crystal & symmetry & system & method & remark & result & experiment \\
\hline
Ni$_{11}$NbO$_8$(BO$_3$)$_4$ & C2/c & - & r2SCAN+U & the magnetic order is undecided & largest atomic magnetic moment 1.70 μB; magnetization 0.03 T; energetic preference for ferromagnetism over the lowest-lying alternative ordering -4 meV per magnetic atom & - \\
Y$_3$AuAl$_3$ & Cmcm & - & r2SCAN meta-GGA & - & magnetization M 0.00 μ_B/atom & - \\
palmierite-type Sr$_3$V$_2$O$_8$ & - & - & PBE0 & - & computed band-gap energy 6.17 eV & optical gap = 3.75 eV (powder, diffuse reflectance edge) \\
YNi$_2$Ga$_5$ & Immm & - & r2SCAN meta-GGA & - & dω/dP of the highest-frequency Γ-point mode 3.20 cm⁻¹ per GPa; Grüneisen parameter γ of the highest Γ-point mode 1.09; pressure coefficient of the highest-frequency Raman mode 4.00 cm⁻¹ per GPa; minimum Grüneisen parameter of zone-center modes above 50 cm⁻¹ 1.09; bulk modulus from hydrostatic compression 107 GPa & - \\
KH$_2$PO$_3$S & Cm & - & HSE06+D3 & - & computed band-gap energy 6.16 eV & - \\
Li6UPd12 & R-3 & - & r2SCAN meta-GGA & - & rigidity modulus 31 GPa; Young's modulus E 85 GPa & - \\
CaLaGa3OS6 & P21 & (111) surface & r2SCAN+rVV10 & - & E$_{surf}$ 0.81 J/m2 & - \\
Ba$_3$Sn$_2$ & P4$_3$2$_1$2 & - & phonons at Γ and the response to a field (r2SCAN+rVV10) & - & static relative permittivity supplied to AMSET 27.2; effective polar phonon energy 12 meV & - \\
HoAu$_3$Al$_7$ & R$\bar{3}$c & (11$\bar{2}$0) surface plane & DFT (PBEsol) & - & E$_{surf}$ 1.43 J/m2 & - \\
Ag$_2$O$_3$ & Fdd2 & - & r2SCANh & - & computed lowest direct bandgap 1.73 eV; computed electronic band gap E$_g$ with SOC included 1.50 eV; volumetric mass density 7.05 g/cm³; decomposition energy ΔE$_d$ (compound minus competing phases) 163 meV atom⁻¹ & density = 7.084 g/cm³ \\
TaWB & Cmcm & (111) surface plane & r2SCAN meta-GGA & - & E$_{surf}$ 3.36 J/m2 & - \\
Hf4ZrN5 & R-3m & - & r2SCAN meta-GGA & - & bulk modulus K 277 GPa & - \\
sphalerite ZnTe & - & - & r2SCAN, without spin-orbit coupling, over all directions & - & m$_e$* 0.12 m_e & electron mass = 0.122 m_e (cubic) \\
LaAgZnAs$_2$ & P2/m & (112) surface plane & r2SCAN+rVV10 & - & E$_{surf}$ 0.76 J/m2 & - \\
GaSe & P6$_3$mc & temperature: 300, grain: 20 & Boltzmann equation in PET-MAD, on a structure that the potential relaxed and DFT didn't & - & κ$_l$,avg (grain size 20 nm, 300 K, MLIP-BTE) 3.45 W/m·K & - \\
LiNbO3-type NiTiO$_3$ & - & (01$\bar{1}$5) surface plane & r2SCAN+U & may be polar & E$_{surf}$ 1.73 J/m2 & - \\
NaCuSn$_2$ & Cmcm & - & the Boltzmann equation for a metal (on r2SCAN's electron-phonon coupling, with PBEsol's spin-orbit correction) & - & electron λ$_{mfp}$ (300 K, r2SCAN, any SOC correction applied) 9.0 nm; r2SCAN electron-phonon resistivity at 300 K, SOC-corrected where applicable 24.33 μΩ·cm; line resistivity at 8 nm linewidth and 300 K (square cross-section, r2SCAN with any spin-orbit coupling correction) 45.8 μΩ·cm; Drude momentum relaxation time of electrons at 300 K in r2SCAN, with any spin-orbit coupling correction included 8.9 fs; maximum-to-minimum directional resistivity ratio from r2SCAN with any spin-orbit coupling correction 1.11; minimum over directions of the phonon-limited resistivity ρ at 300 K (r2SCAN, with SOC correction if any) 22.97 μΩ·cm & - \\
Ag$_2$HgGeSeS$_3$ & Pmn2$_1$ & - & r2SCAN meta-GGA & - & bulk modulus K 54 GPa & - \\
Bi2SbSe4 & C2/m & - & G0W0@r2SCAN & - & G0W0 quasiparticle lifetime of electrons 2 eV above the Fermi level 6.4 fs; inelastic mean free path of electrons at 2 eV from one-shot GW 2.2 nm; inelastic mean free path of electrons at 5 eV from one-shot GW 1.7 nm; G0W0 quasiparticle lifetime of holes 2 eV below the Fermi level 13.9 fs; hole λ$_{inel}$ (2 eV, G₀W₀) 3.9 nm & - \\
B20 RuGe & P213 & (100) surface & r2SCAN meta-GGA & - & workfunction 4.60 eV & - \\
Nb$_2$CAs MAX phase & P6$_3$/mmc & (10$\bar{1}$0) surface plane & r2SCAN meta-GGA & - & workfunction 4.30 eV & - \\
SrCu$_9$Zn$_2$ & I4$_1$/amd & - & DFT (PBEsol) & - & magnetization M 0.00 μ_B/atom & - \\
LiNbO3-type MgTiO$_3$ & R3c & - & DD-r2SCANH & - & computed band-gap energy 5.84 eV & MgTiO3 (geikielite, R-3): band gap = 3.7 eV \\
Ba4Nb2O9 & P63/m & - & HSE06 hybrid DFT & - & computed lowest direct bandgap 5.16 eV; computed electronic band gap E$_g$ with SOC included 5.15 eV & - \\